Computed values

* Ge₆SiSn₅ (P3m1, trigonal), Sb_Ge (site 1 of 6), 5.56% Sb doping: DFT-PBEsol lattice constant a 4.254 Å, lattice constant c 21.18 Å, mean distance from the doped site to its 4 nearest neighbours 2.777 Å, change in volume per atom 1.484 %
* O₉Pb₃Ti₂Zr (Pm, monoclinic), Nb_Ti (5-fold site), substitution level 1/4: DFT-PBEsol lattice constant a 5.765 Å, lattice constant b 4.008 Å, lattice constant c 9.002 Å, mean distance from the doped site to its 5 nearest neighbours 1.974 Å, change in volume per atom 0.767 %
* kesterite-type Cu₂GeSe₄Zn: DFT-PBEsol lattice constant a 5.580 Å, lattice constant c 11.05 Å; vs experiment: a = 5.61 Å (X-ray diffraction)
* SrN2 (I4/mmm): DFT-r2SCAN lattice constant a 3.810 Å, lattice constant c 6.288 Å; vs experiment: a = 3.805, c = 6.296 Å (298 K, powder X-ray diffraction)
* Co₄NbTi (F4̄3m, cubic): DFT-PBEsol lattice constant a 6.611 Å
* ordered Sn₀.₅Si₀.₅O₂ (I4̄, tetragonal), Sb_Si, substitution level 1/5: DFT-PBEsol lattice constant a 5.361 Å, lattice constant c 7.822 Å, mean distance from the doped site to its 4 nearest neighbours 1.957 Å, change in volume per atom 5.111 %
* Hg₃MgO₆Zn₂ (P3m1, trigonal), Al_Zn (site 2 of 2), substitution level 1/6: rVV10 lattice constant a 3.380 Å, lattice constant c 18.01 Å, mean distance from the doped site to its 4 nearest neighbours 1.829 Å, change in volume per atom -0.987 %
* ordered In₀.₂₅Ga₀.₇₅S (P3m1, trigonal): r2SCAN+D3(BJ) lattice constant a 3.644 Å, lattice constant c 15.81 Å
* ordered Sn₀.₅Ge₀.₅O₂ (P4̄2₁m, tetragonal): DFT-PBEsol lattice constant a 4.599 Å, lattice constant c 6.116 Å
* W5Mo2C7 (Cm): DFT-r2SCAN lattice constant a 7.581 Å, lattice constant b 2.914 Å, lattice constant c 13.18 Å
* Ga₂OSTe (Imm2, orthorhombic), I_Te (site 2 of 2), substitution level 1/6: DFT-PBEsol lattice constant a 6.774 Å, lattice constant b 6.997 Å, lattice constant c 9.318 Å, mean distance from the doped site to its 2 nearest neighbours 2.703 Å, change in volume per atom 2.021 %
* LiPt₂S₃ (R3̄m, rhombohedral), Co_Pt (4-fold site), 25% Co doping: DFT-PBEsol lattice constant a 6.899 Å, lattice constant c 15.85 Å, mean distance from the doped site to its 4 nearest neighbours 2.199 Å, change in volume per atom -2.369 %